Calculated properties

| Compound | Space group | Case | Functional | Remark | Result | experiment |
|---|---|---|---|---|---|---|
| CsNi2P6O18 | C2/m | - | PBE+U | - | highest spin moment of any atom 1.740 μ_B | - |
| SbTeI | P21/c | - | GLLB-SC | - | average electron effective mass 0.24 mₑ | - |
| Mg3Sb2 | P-3m1 | - | PBE+D3 | - | lowest Γ-point phonon frequency excluding acoustic modes (imaginary reported as negative) 74.10 cm-1 | - |
| Ca3SiSe | P3m1 | - | PET-OMat-S (machine-learned potential) | - | lowest Γ-point phonon frequency excluding acoustic modes (imaginary reported as negative) 71.51 cm-1 | - |
| L10 MnPd | - | - | MACE-MPA-0 (machine-learned potential) | not the ground state; doubtful: it relaxed to a cell whose proportions differ from the given one's by over 8% | V/N 15.2 A^3/atom | volume 14.84 Å³/atom (diffraction) |
| Al4AsP3 | P-43m | -0.75% biaxial strain in the (111) plane | PBE0 | - | computed minimum vertical band gap 2.620 eV | - |
| HfWCN | R3m | at 15 GPa | DFT (PBE) | - | near-Fermi-level density of states (DOS, window half-width ≈ 0.2 eV) 0.295 states/eV per atom; average band velocity magnitude at E_F 6.763 10⁵ m/s | - |
| RuFe6 | C2/m | - | r2SCAN meta-GGA | - | computed VBM–CBM gap 0.00 eV | - |